formula & symmetry & case & method & theoretical band gap [eV] & measured \\
\hline
WO3 & Pm-3m & -1% uniaxial strain along [110] & PBE & 0.6 & WO3 (P21/c): band gap 2.7 eV (n-type) \\
gamma-GaSe & R3m & - & GW (G0W0@PBEsol) & 1.7 & band gap 2.1 eV (Photoluminescence) \\
monoclinic Mg$_{6}$O$_{5}$S & P2/m & - & HSE06@PBE & 3.2 & - \\
trigonal ordered WSe$_{1.5}$Te$_{0.5}$ & P3m1 & under 4 GPa pressure & rev-vdW-DF2 & 0.6 & - \\
tetragonal Cs$_{3}$ZnCl$_{5}$ & I4/mcm & - & HSE06@PBE & 5.9 & - \\
orthorhombic ordered GeTe$_{0.5}$Se$_{0.5}$ & Pmc2$_{1}$ & -3.6% uniaxial deformation along [100] & B3PW91 & 1.2 & - \\
Ge3SiC2 & P3m1 & at 4 GPa & GFN1-xTB (tight binding) & 0.0 & - \\
cubic TlCl & F$\bar{4}$3m & - & HSE06@PBE & 4.1 & TlCl (CsCl structure, Pm-3m): band gap 3.25 eV (4.2 K, indirect, X6+ to R6-) \\